With r2SCAN+D3(BJ), we obtain for AlB₃N₃Sb [Pmm2, #25] (remark: doubtful) a D(E) averaged from about 0.2 eV below to about 0.2 eV above EF of 0.097 states/eV per atom.

With DFT-LDA, we obtain for ordered Mg₀.₅Cd₀.₂₅Zn₀.₂₅Te [P3m1, #156] (P3m1 order with 30% unlike pairs) a calculated E_gap of 1.07 eV.

Calculations on GaAl6N7 [R3m] with SevenNet-l3i5+D3(BJ) (machine-learned potential) yield a cell volume per atom of 10.6 Å^3/atom.

In the lab, Zr (Im-3m) shows a volume of 23.72 Å³/atom (diffraction). Calculations on beta-Zr [Im-3m] with optB88-vdW yield a cell volume per atom of 22.6 Å^3/atom.

Calculations on half-Heusler HfNiSi (at 16 GPa) with PET-OMat-S+D3(BJ) (machine-learned potential) yield a frequency of the lowest Γ-point optical mode (negative values denote imaginary frequencies) of 284.3 cm^-1.

Calculations on ordered PbS₀.₅Se₀.₅ [Imma, #74] with HSE03 (remark: doubtful: it includes the strain energy of another functional's geometry) yield an energy difference ΔE with respect to the R3̄m ordered configuration of 4.244 meV per atom.

Calculations on Ba₂HfSi₂O₈ [P4bm, #100] with MACE-MPA-0 (machine-learned potential) yield a frequency of the lowest Γ-point optical mode (negative values denote imaginary frequencies) of 29.65 cm^-1.

With MACE-MPA-0 (machine-learned potential), we obtain for Sb₂CuSn [Fm3̄m, #225] a ΔHf of 0.32 eV per atom.

With DFT (PBE), we obtain for CSi₃ [P3m1, #156] (+1.2% biaxial strain in the (0001) plane) a D(E) averaged from about 0.2 eV below to about 0.2 eV above EF of 0.125 states/eV per atom, an energy difference ΔE with respect to the unstrained lattice of 2.804 meV per atom and an average in-plane normal stress (+ tensile, − compressive) of 2.645 GPa.

With PBE+D3(BJ), we obtain for ordered ReS₁.₅Te₀.₅ [P3m1, #156] a mass per unit volume of 8.856 g/cc, an average nearest-neighbor distance of 2.445 Å, a lattice parameter along the a axis of 3.227 Å, a c-axis lattice parameter of 12.40 Å and an average first-shell bond length around the Re site of 2.380 Å.

In the lab, RbLaS2 (R-3m) shows a band gap of 3.84 eV (doped, band edge in photoluminescence excitation). Calculations on RbLaS2 [R-3m] with HSE06@PBE yield a calculated E_gap of 3.53 eV.

With PBE+D3(BJ), we obtain for ordered In₀.₅Ga₀.₅Se₀.₅Te₀.₅ [P3̄m1, #164] a lattice parameter along the a axis of 4.034 Å, a c-axis lattice parameter of 16.69 Å, a mass per unit volume of 5.522 g/cc and an average nearest-neighbor distance of 2.633 Å.

Calculations on ZrNiGe₂ [Pmn2₁, #31] (+1.5% biaxial strain in the (001) plane) with PET-OMAD-S (machine-learned potential) yield an energy difference ΔE with respect to the unstrained lattice of 5.621 meV per atom and an average in-plane normal stress (+ tensile, − compressive) of 3.726 GPa.

With r2SCAN meta-GGA, we obtain for hexagonal Mn₃Ga (remark: not the ground state; doubtful: it includes the strain energy of another functional's geometry) a ΔHf of 0.08 eV per atom.

Calculations on rock-salt ZrN [Fm-3m] (-1.6% uniaxial strain along [001]) with SevenNet-l3i5 (machine-learned potential) (remark: without LO-TO splitting) yield a maximum zone-center phonon frequency (no LO-TO splitting) of 489 cm^-1.

Calculations on ScLaSi₂O₇ [C2, #5] with MACE-MPA-0 (machine-learned potential) yield a modulus of rigidity (Hill average) of 56.99 GPa, a modulus of elasticity (Hill average) of 149.6 GPa, a Poisson's ratio νH in the Hill approximation of 0.312, a polycrystalline longitudinal elastic wave velocity vl of 7.165 km/s, a transverse sound velocity vt of the polycrystalline aggregate of 3.743 km/s and an elastic Debye temperature θD of 529.4 K.